crystal & space group & system & measured & functional & remark & result \\
\hline
B2 RuHf & Pm-3m & - & - & DFT (PBEsol) & - & N(E) within ~0.2 eV of E_F 0.231 states/eV per atom; average band velocity magnitude at E_F 7.213 10⁵ m/s; G_H 105.0 GPa; polycrystalline Young's modulus (Hill) 271.1 GPa; c11 406.4 GPa; c12 121.6 GPa \\
intermetallic Ni8AgSn3 & P-6m2 & - & - & HLE17 & - & N(E) within ~0.4 eV of E_F 0.587 states/eV per atom \\
TaWMo2Se8 & P-6m2 & -3% biaxial strain in the (0001) plane & - & rev-vdW-DF2 & - & volume per atom 19.9 Å³ per atom \\
intermetallic FeCo7 & P-6m2 & - & - & HSE06 hybrid DFT & doubtful: the cell isn't fully relaxed & volume per atom 11.7 Å³ per atom \\
ZrCo2Sb2 & P-3m1 & - & - & WC & - & N(E) within ~0.2 eV of E_F 0.803 states/eV per atom \\
NiTiO3 & R32 & -4.5% biaxial strain in the (0001) plane & - & rigid-ion Morse (force field) & not the ground state & energy difference ΔE with respect to the unstrained lattice 57.17 meV per atom; mean in-plane stress σ_∥ (positive = tensile) -21.19 GPa \\
VNi5 & C2/m & - & - & HSEsol & - & N(E) within ~0.2 eV of E_F 0.495 states/eV per atom \\
Hf2SnO (hafnium tin oxide) & Cc & - & - & r2SCAN meta-GGA & - & N(E) within ~0.2 eV of E_F 0.235 states/eV per atom; G_H 49.97 GPa; polycrystalline Young's modulus (Hill) 133.5 GPa; Poisson's ratio ν_H in the Hill approximation 0.336; speed of sound (longitudinal, polycrystalline) 4.243 km s⁻¹; v_t (polycrystal) 2.110 km s⁻¹ \\
In3ScO6 & R-3 & - & - & WC & - & hole eff. mass (directional harmonic avg.) 2.145 m₀ \\
Sr6TaSe8 (strontium tantalum selenide) & Fm-3m & - & - & r2SCAN meta-GGA & - & N(E) within ~0.4 eV of E_F 0.468 states/eV per atom \\
Sc3Y2Ga2N7 (scandium yttrium gallium nitride) & R3m & (0001)-plane biaxial strain: -1.2% & - & r2SCAN meta-GGA & - & volume per atom 11.5 Å³ per atom \\
intermetallic Zr4WMn5 & P4/mmm & cell parameters taken from Ti4WMn5 & - & PET-OMat-S (machine-learned potential) & - & compression modulus 308 GPa \\
intermetallic Pt7Sn & Fm-3m & - & - & PET-OMat-S (machine-learned potential) & - & compression modulus 209 GPa \\
Ba3MnSb2O6 & P-3m1 & at 3 GPa & - & r2SCAN meta-GGA & - & volume per atom 16.8 Å³ per atom \\
intermetallic Li5MnPt6 & Immm & alternating spin-up and spin-down (001) planes & - & r2SCAN meta-GGA & doubtful: it includes the strain energy of another functional's geometry & energy relative to the FM-initialized state 15.42 meV per Mn atom \\
ZnSr2GeN & P21/m & - & - & PET-OMat-S (machine-learned potential) & - & compression modulus 45 GPa \\
Ca4NiSe6 (calcium nickel selenide) & R-3c & - & - & SCAN+rVV10 & - & E_f -1.58 eV atom⁻¹ \\
Co3AlS4 (cobalt aluminum sulfide) & I-42m & - & - & BLYP & doubtful: it includes the strain energy of another functional's geometry & E_f -0.58 eV atom⁻¹ \\
intermetallic BaLa2Ir & R-3m & +1% (0001) biaxial strain, out-of-plane dimension fixed & - & HSE06 hybrid DFT & - & calculated bandgap 0.00 eV \\
intermetallic FeCoMn & Pnma & +2% strain along the [010] axis, no transverse cell relaxation & - & MACE-MPA-0 (machine-learned potential) & - & energy difference ΔE with respect to the unstrained lattice 3.820 meV per atom; uniaxial stress σ (positive in tension) 5.379 GPa \\
molybdenum monoboride & I41/amd & at p = 2 GPa & MoB (I41/amd) at ambient pressure: volume 10.23 Å³/atom (diffraction) & SCAN+rVV10 & - & volume per atom 10.2 Å³ per atom \\
C12H10Cl2ZnN2O4 & P-1 & - & - & SevenNet-l3i5+D3(BJ) (machine-learned potential) & without LO-TO splitting & highest-frequency Γ mode without LO–TO splitting 3200 1/cm \\
Cr6InSi & Pm-3 & +2% biaxial strain in the (001) plane & - & r2SCAN meta-GGA & - & calculated bandgap 0.00 eV \\
intermetallic Co3Pd & Pmmn & - & - & MS-PBEl & - & calculated bandgap 0.00 eV \\
AuBiOSe & P4/nmm & on the lattice of AgBiOSe & - & HSE12 & - & calculated min. direct gap 1.129 eV \\
MoW2Ge & Ama2 & - & - & mBEEF & doubtful: it includes the strain energy of another functional's geometry & E_f 0.03 eV atom⁻¹ \\
MgZnSn2As4 (magnesium zinc tin arsenide) & Fmm2 & - & - & HSE06 hybrid DFT & - & calculated bandgap 0.59 eV \\
Ca2RuZnO6 (calcium ruthenium zinc oxide) & I4/m & - & - & DFT (PBEsol) & - & lowest Γ-point phonon frequency excluding acoustic modes (imaginary reported as negative) -133.2 1/cm \\
In7Te10 (indium telluride) & R32 & - & - & DFT (PBEsol) & - & hole eff. mass (directional harmonic avg.) 1.852 m₀ \\
Ba3C (barium carbide) & Cmme & - & - & r2SCAN meta-GGA & - & N(E) within ~0.2 eV of E_F 1.376 states/eV per atom \\
BeK4AsP & R3m & - & - & r2SCAN meta-GGA & - & E_f -0.54 eV atom⁻¹ \\
NaCs2NF6 & Fm-3m & - & - & rev-vdW-DF2 & doubtful & hole eff. mass (directional harmonic avg.) 6.771 m₀ \\